Simulation summary

crystal  space group  observed  method  remark  result
LaFeO₂S  P4/mmm  -  DFT (PBE)  -  ρ_calc 5.932 g/cm3; mean nearest-neighbor separation 2.223 Å; unit-cell parameter a 4.019 Å; lattice constant c 4.484 Å; mean Fe-site bond distance (CN = 4) 2.010 Å
Cs₂Sr₂Cl₃I₃  P4̄m2  -  PET-OMAD-S (machine-learned potential)  without LO-TO splitting  highest phonon wavenumber at q = 0 (without LO–TO splitting) 260 cm-1
Na₂SnMoO₆  R3̄  -  r2SCAN meta-GGA  doubtful: it includes the strain energy of another functional's geometry  E_form -2.02 eV atom⁻¹
ThPb  R3̄m  ThPb (I41/amd): volume = 29.15 Å³/atom (diffraction)  DFT (PBEsol)  -  atomic volume 29.1 Å3/atom